Simulation summary

We ran SevenNet-l3i5 (machine-learned potential) on Mg2Cu2S3Se (P3m1) and found that its G_Hill is 15.56 GPa, its E_VRH is 43.01 GPa, its elastic modulus C11 is 82.95 GPa, its elastic modulus C12 is 50.38 GPa, its elastic modulus C13 is 45.50 GPa and its elastic modulus C33 is 98.17 GPa.
We ran MACE-MPA-0 (machine-learned potential) on Li2CdSnPb2 (R3m) and found that its G_Hill is 7.04 GPa, its E_VRH is 19.51 GPa, its elastic modulus C11 is 38.91 GPa, its elastic modulus C12 is 22.41 GPa, its elastic modulus C13 is 22.08 GPa and its elastic modulus C33 is 48.27 GPa.
When PdSi (P2_13) is calculated with MACE-MPA-0 (machine-learned potential), the G_Hill is 23.29 GPa, the E_VRH is 65.48 GPa, the elastic modulus C11 is 139.4 GPa, the elastic modulus C12 is 104.0 GPa and the elastic modulus C44 is 27.98 GPa.
When Hf2RuTiO8 (C222) is calculated with MACE-MPA-0 (machine-learned potential), the G_Hill is 49.99 GPa, the E_VRH is 135.3 GPa, the νH is 0.353, the longitudinal acoustic velocity (polycrystalline average) is 5.764 km/s, the transverse sound velocity vt of the polycrystalline aggregate is 2.745 km/s and the elastic Debye temperature θD is 388.8 K.
When CoPdNi2 (I4/mmm) is calculated with EAM (force field), the G_Hill is 57.06 GPa, the E_VRH is 153.2 GPa, the elastic modulus C11 is 201.6 GPa, the elastic modulus C12 is 145.4 GPa, the elastic modulus C13 is 139.9 GPa and the elastic modulus C33 is 203.2 GPa.
When CSi3 (P-4m2) is calculated with GFN1-xTB (tight binding), the G_Hill is 67.12 GPa, the E_VRH is 171.6 GPa, the elastic modulus C11 is 220.2 GPa, the elastic modulus C12 is 74.56 GPa, the elastic modulus C13 is 94.58 GPa and the elastic modulus C33 is 192.1 GPa.
We ran PBE on ordered InP0.25As0.25Sb0.5 (P3m1) and found that its G_Hill is 20.83 GPa, its E_VRH is 53.81 GPa, its elastic modulus C11 is 71.49 GPa, its elastic modulus C12 is 32.32 GPa, its elastic modulus C13 is 23.06 GPa and its elastic modulus C33 is 87.04 GPa.
When Hg3S2Se (P3m1) is calculated with PET-MAD-S 1.6+D3(BJ) (machine-learned potential), the G_Hill is 12.06 GPa, the E_VRH is 33.65 GPa, the elastic modulus C11 is 70.47 GPa, the elastic modulus C12 is 48.58 GPa, the elastic modulus C13 is 40.10 GPa and the elastic modulus C33 is 82.75 GPa.
When Ga2AlAs3 (P3m1) is calculated with MACE-MPA-0 (machine-learned potential), the G_Hill is 34.05 GPa, the E_VRH is 88.11 GPa, the elastic modulus C11 is 127.0 GPa, the elastic modulus C12 is 49.73 GPa, the elastic modulus C13 is 38.73 GPa and the elastic modulus C33 is 132.7 GPa.
We ran EAM (force field) on Ti2AgCu (P4mm) (remark: doubtful: it relaxed to a cell whose proportions differ from the given one's by over 8%) and found that its G_Hill is 28.44 GPa, its E_VRH is 77.71 GPa, its elastic modulus C11 is 106.3 GPa, its elastic modulus C12 is 84.71 GPa, its elastic modulus C13 is 97.29 GPa and its elastic modulus C33 is 115.3 GPa.
When Sn3S5Se (P3m1) is calculated with PET-OMat-S+D3(BJ) (machine-learned potential), the G_Hill is 18.77 GPa, the E_VRH is 48.16 GPa, the elastic modulus C11 is 124.6 GPa, the elastic modulus C12 is 37.87 GPa, the elastic modulus C13 is 18.69 GPa and the elastic modulus C33 is 27.72 GPa.
We ran PET-OMAD-S (machine-learned potential) on TiSiC2 (P6_3mc) and found that its G_Hill is 78.54 GPa, its E_VRH is 205.6 GPa, its elastic modulus C11 is 318.6 GPa, its elastic modulus C12 is 114.0 GPa, its elastic modulus C13 is 103.2 GPa and its elastic modulus C33 is 336.8 GPa.
When ordered ZnS0.5Se0.375Te0.125 (P3m1) is calculated with MACE-MPA-0 (machine-learned potential), the G_Hill is 25.90 GPa, the E_VRH is 67.70 GPa, the elastic modulus C11 is 94.60 GPa, the elastic modulus C12 is 44.14 GPa, the elastic modulus C13 is 33.82 GPa and the elastic modulus C33 is 114.6 GPa.
We ran PBE on Al5GaP6 (P31m) and found that its G_Hill is 46.18 GPa, its E_VRH is 116.6 GPa, its elastic modulus C11 is 149.4 GPa, its elastic modulus C12 is 54.66 GPa and its elastic modulus C13 is 39.41 GPa.
When AgCuAsS3 (Cc) is calculated with MACE-MPA-0 (machine-learned potential), the G_Hill is 15.09 GPa, the E_VRH is 40.76 GPa, the νH is 0.350, the longitudinal acoustic velocity (polycrystalline average) is 3.805 km/s, the transverse sound velocity vt of the polycrystalline aggregate is 1.826 km/s and the elastic Debye temperature θD is 221.8 K.
Measurements on unstrained BaZrS3 (Pnma) find a Young's modulus of 84.2 GPa (single crystal, nanoindentation). When BaZrS3 (Pnma) (on the lattice of BaZrSe3) is calculated with PET-OMAD-S (machine-learned potential), the G_Hill is 20.66 GPa, the E_VRH is 50.50 GPa, the νH is 0.222, the longitudinal acoustic velocity (polycrystalline average) is 3.776 km/s, the transverse sound velocity vt of the polycrystalline aggregate is 2.257 km/s and the elastic Debye temperature θD is 249.2 K.
When NiZrF6 (Fm-3m) is calculated with PBE+U, the G_Hill is 36.47 GPa, the E_VRH is 96.89 GPa, the elastic modulus C11 is 229.3 GPa, the elastic modulus C12 is 26.26 GPa, the elastic modulus C44 is 15.29 GPa and the largest single-site spin moment (m_max) is 1.816 μB.
When ZrGeO4 (Pmc21) is calculated with MACE-MPA-0 (machine-learned potential), the G_Hill is 50.16 GPa, the E_VRH is 130.9 GPa, the νH is 0.305, the longitudinal acoustic velocity (polycrystalline average) is 5.853 km/s, the transverse sound velocity vt of the polycrystalline aggregate is 3.101 km/s and the elastic Debye temperature θD is 449.6 K.
We ran PBE+D3(BJ) on SnGeSSe3 (P3m1) and found that its G_Hill is 20.59 GPa, its E_VRH is 52.06 GPa, its elastic modulus C11 is 115.2 GPa, its elastic modulus C12 is 34.86 GPa, its elastic modulus C13 is 17.23 GPa and its elastic modulus C33 is 32.09 GPa.
We ran Stillinger-Weber (force field) on CdZnS2 (P3m1) and found that its G_Hill is 38.30 GPa, its E_VRH is 98.95 GPa, its elastic modulus C11 is 138.4 GPa, its elastic modulus C12 is 52.38 GPa, its elastic modulus C13 is 48.91 GPa and its elastic modulus C33 is 135.2 GPa.
When Fe5CoNi2B8 (Pm) is calculated with MACE-MPA-0 (machine-learned potential), the G_Hill is 128.7 GPa, the E_VRH is 329.1 GPa, the νH is 0.279, the longitudinal acoustic velocity (polycrystalline average) is 7.634 km/s, the transverse sound velocity vt of the polycrystalline aggregate is 4.229 km/s and the elastic Debye temperature θD is 706.7 K.
When Fe2NiCu2 (Immm) is calculated with SevenNet-0 (machine-learned potential), the G_Hill is 44.84 GPa, the E_VRH is 122.7 GPa, the νH is 0.369, the longitudinal acoustic velocity (polycrystalline average) is 4.997 km/s, the transverse sound velocity vt of the polycrystalline aggregate is 2.279 km/s and the elastic Debye temperature θD is 339.4 K.
When ordered Cd0.2Hg0.8S (R3m) is calculated with PET-OMAD-S (machine-learned potential), the G_Hill is 13.80 GPa, the E_VRH is 38.43 GPa, the elastic modulus C11 is 79.33 GPa, the elastic modulus C12 is 53.80 GPa, the elastic modulus C13 is 44.78 GPa and the elastic modulus C33 is 88.83 GPa.
When Cd2Co3O5 (I-4m2) is calculated with PET-OMat-S (machine-learned potential), the G_Hill is 27.18 GPa, the E_VRH is 75.46 GPa, the elastic modulus C11 is 168.5 GPa, the elastic modulus C12 is 76.95 GPa, the elastic modulus C13 is 99.50 GPa and the elastic modulus C33 is 125.3 GPa.